Calculated properties

Calculations on K2PdC2 (potassium palladium carbide) (P-3m1) with PBEsol, Reuss's bound at 300 K yield a PBEsol-calculated K_Reuss at 300 K of 24.5 GPa.
With r2SCAN, we obtain for the Rb-Mg-Pb compound Rb2MgPb (P4/nmm) a formation energy per atom of -0.18 eV/atom.
With r2SCAN+U fit to orders, mean field, we obtain for Ac2NiMnO6 (actinium nickel manganese oxide) (I4/m) a mean-field Curie temperature from energy mapping of 495 K.
Calculations on Cl2·H2O (P21) with r2SCAN yield a crystal density of 1.65 g cm⁻³, a decomposition energy ΔEd (compound minus competing phases) of 26 meV/atom and an energy of cohesion of 2.67 eV/atom.
With HSEsol, we obtain for RbLiZn3S4 (rubidium lithium zinc sulfide) (I-4m2) a mean atomic volume of 24.1 Å3/atom.
With HSE06+D3, we obtain for magnesium hydrogen sulfate (Mg(HSO4)2) (C2/c) a calculated energy gap of 7.89 eV.
Calculations on thorium nitride fluoride (ThNF) (P4/nmm) with HSE06 yield a calculated direct band gap of 4.09 eV, a crystal density of 9.19 g cm⁻³ and a decomposition energy ΔEd (compound minus competing phases) of -129 meV/atom. In the lab, ThNF (R-3m) shows a band gap of 3.0 eV (approximate experimental value).
With PBE, we obtain for NdMo2Si2C (P4/mmm) (spin polarisation off) a bulk modulus K of 173 GPa.
Calculations on Tl2HgTe4 (I-4) with r2SCAN+rVV10 yield a crystal density of 7.42 g cm⁻³, a decomposition energy ΔEd (compound minus competing phases) of 75 meV/atom and an energy of cohesion of 2.34 eV/atom.
With r2SCAN+rVV10, we obtain for Ag2GaAlTe4 (I-4) a crystal density of 5.65 g cm⁻³, a decomposition energy ΔEd (compound minus competing phases) of 1 meV/atom and an energy of cohesion of 3.24 eV/atom.
With HSE06, we obtain for Rb2RaMgBr6 (rubidium radium magnesium bromide) (Fm-3m) a calculated energy gap of 4.87 eV.
Calculations on TlTaF6 (R-3m) with r2SCAN yield a formation energy per atom of -3.20 eV/atom.
Calculations on Ca3Al4B12 (calcium aluminum boride) (I4/mmm) with r2SCAN yield a crystal density of 2.45 g cm⁻³, a decomposition energy ΔEd (compound minus competing phases) of 16 meV/atom, an energy of cohesion of 5.39 eV/atom and a density of states at the Fermi level of 0.10 per eV per atom.
With PBEsol+DMFT at 600 K with a fixed double counting, paramagnetic, we obtain for Mn9Be5Si13 (manganese beryllium silicide) (I4mm) (double counting: fixed, kelvin: 600) a DMFT electronic specific heat coefficient per formula unit of 30.5 mJ/(mol K²).
With r2SCAN, we obtain for cubic lithium zinc antimonide a crystal density of 5.27 g cm⁻³ and a decomposition energy ΔEd (compound minus competing phases) of -47 meV/atom. As measured, LiZnSb (GaGeLi type, P63mc) has a density of 5.222 g/cm³.
Calculations on Co2V3O8 (cobalt vanadium oxide) (R-3) with r2SCAN+U yield a net magnetization of 0.23 μB/atom.